First-principles data

| compound | space group | expt. | method | remark | energy of formation [eV/atom] |
|---|---|---|---|---|---|
| A15 Mo3Ga | Pm-3n | formation enthalpy = -66.4 kJ/mol (powder, high-temperature direct synthesis calorimetry) | SCAN | - | -0.20 |
| TaTi2Si3C6 | P3m1 | - | r2SCAN meta-GGA | - | -0.20 |
| CdHg2Te3 | P3m1 | - | r2SCAN+D3(BJ) | doubtful: it includes the strain energy of another functional's geometry | -0.28 |
| ordered CuGe2Sb2.5As0.5 | Cm | - | SevenNet-0 (machine-learned potential) | - | 0.08 |
| CuHg2GaSe4 | I-42m | - | HSE06 hybrid DFT | - | -0.46 |
| ordered In0.5Ga0.5Sb | Pmm2 | - | PET-MAD-S 1.6 (machine-learned potential) | - | 0.05 |
| BaZrSe3 | Cmmm | - | r2SCAN+D3(BJ) | - | -1.88 |
| Ag2ThBr6 | P-31m | - | rVV10 | - | -1.38 |
| chalcopyrite CuInS2 | - | formation enthalpy = -221.7 kJ/mol | BEEF-vdW | - | -0.54 |
| ordered Ga0.75Al0.25P0.5Sb0.5 | P3m1 | - | MACE-MPA-0 (machine-learned potential) | - | -0.27 |
| CaTiSb2 | R3m | - | MACE-MPA-0 (machine-learned potential) | - | -0.62 |
| NbPtS2Se2 | P-3m1 | - | HSE06+D3(BJ) | - | -0.77 |
| VNb5N6 | P-62m | - | HSE06 hybrid DFT | - | -1.24 |
| Cd2HgZnS4 | Cm | - | DFT (PBEsol) | - | -0.56 |
| BaCuO4 | P-1 | - | r2SCAN meta-GGA | - | -1.27 |
| ordered Ba0.5Sr0.5AgGa | P-3m1 | - | MACE-MPA-0 (machine-learned potential) | - | -0.35 |
| ordered SnS0.2Se0.8 | I4/mmm | - | r2SCAN meta-GGA | - | -0.40 |
| zircon-type GdAsO4 | - | - | r2SCAN meta-GGA | - | -2.57 |
| SrTaPt | P4/nmm | - | r2SCAN meta-GGA | - | -0.46 |
| HfSn2SiO8 | I-4m2 | - | r2SCAN meta-GGA | - | -2.41 |
| B2 CoZr | Pm-3m | formation enthalpy = -71.6 kJ/mol (298 K, direct synthesis calorimetry) | RPA@PBEsol | not the ground state; doubtful: it includes the strain energy of another functional's geometry | -0.25 |
| CrRu2 | I4/mmm | - | HSE06 hybrid DFT | - | 0.57 |
| Hf3STe4Se | P1 | - | r2SCAN+D3(BJ) | - | -1.22 |
| Ag2FeSnS4 | Fmm2 | Ag2FeSnS4 (phase not stated): formation enthalpy = -0.4173 eV/atom (298 K, EMF) | optB86b-vdW | doubtful: it includes the strain energy of another functional's geometry | -0.32 |